crystal & space group & system & method & remark & result & measured \\
\hline
ordered GaTe0.25Se0.75 & P3m1 & uniaxial strain ∥ [0001]: +0.5% & GGA-PBEsol & - & electron effective mass 0.08 m_e & - \\
ordered Sc2Se1.5Te1.5 & C2 & - & GGA-PBE & - & theoretical smallest direct gap 0.814 eV & - \\
ordered CoSi0.25Ge0.75 & R3 & +3% biaxial strain in (0001), no Poisson relaxation & GGA-PBE & - & energy relative to the unstrained cell 24.19 meV/atom; mean in-plane stress, positive in tension 9.779 GPa & - \\
Lu2O3 & R3m & - & HSE06 & - & theoretical smallest direct gap 4.358 eV & Lu2O3 (Ia-3): band gap = 5.79 eV (optical spectra) \\
CsCl-type ScAg & - & - & GGA-PBEsol & without LO-TO splitting & highest zone-center phonon 168 cm-1 & - \\
TiSiO4 & P2 & - & HSE06 & - & theoretical smallest direct gap 5.724 eV & - \\
ordered WGe0.5Si1.5 & Amm2 & +3% biaxial strain in (100), no Poisson relaxation & GGA-PBE & - & density of states within about 0.2 eV of the Fermi level 0.179 states/eV per atom; energy relative to the unstrained cell 39.54 meV/atom; mean in-plane stress, positive in tension 13.63 GPa & - \\
B2AlP2As & P3m1 & uniaxial strain ∥ [0001]: +2.4% & PBE+D3 & - & energy relative to the unstrained cell 7.549 meV/atom; uniaxial stress, positive in tension 6.561 GPa & - \\
ordered Ga0.75Al0.25As & Pm & -1% (001) biaxial strain & HSE06@PBE & - & theoretical smallest direct gap 1.493 eV & Ga0.75Al0.25As (alloy, F-43m): band gap = 1.81 eV (film, 300 K, direct, reflectivity) \\
HfSn3O8 & R-3m & - & GGA-PBE & - & density 5.891 g/cm³; mean distance to the nearest neighbour 2.124 Å; lattice constant a 6.399 Å; lattice constant c 15.80 Å; mean distance from the O site to its 3 nearest neighbours 2.125 Å & - \\
Sn2ScTaO6 & P4/mmm & - & GGA-PBEsol & - & formation energy -2.3 eV/atom & - \\
ordered GaSe0.5S0.5 & P6_3mc & +0.75% (0001) biaxial strain & PBE+D3(BJ) & doubtful & static dielectric constant 10 & - \\
MgZn2S2Se & P3m1 & - & GGA-PBE & - & lattice constant a 3.975 Å; lattice constant c 9.758 Å; density 3.708 g/cm³; mean distance to the nearest neighbour 2.389 Å; shortest distance from Se to its first shell of neighbours 2.461 Å; longest distance from Se to its first shell of neighbours 2.600 Å & - \\
ordered Mg0.75Zn0.25S & Pm-3m & fixed Mg3ZnSe4 cell & PET-OMat-S (machine-learned potential) & - & lowest optical phonon at the zone centre (negative if imaginary) -111.8 cm⁻¹ & - \\
ordered Hf0.5Zr0.25Ti0.25O2 & P-42m & +2.4% (001) biaxial strain & r²SCAN & - & mean in-plane stress, positive in tension 10.28 GPa & - \\
Ti4AlN3 & P6_3/mmc & - & GGA-PBE & - & lattice constant a 2.993 Å; lattice constant c 23.47 Å; density 4.752 g/cm³; mean distance to the nearest neighbour 2.186 Å & a = 2.99, c = 23.37 Å, density = 4.6 g/cm³ (polycrystal, under 1 vol% TiN) \\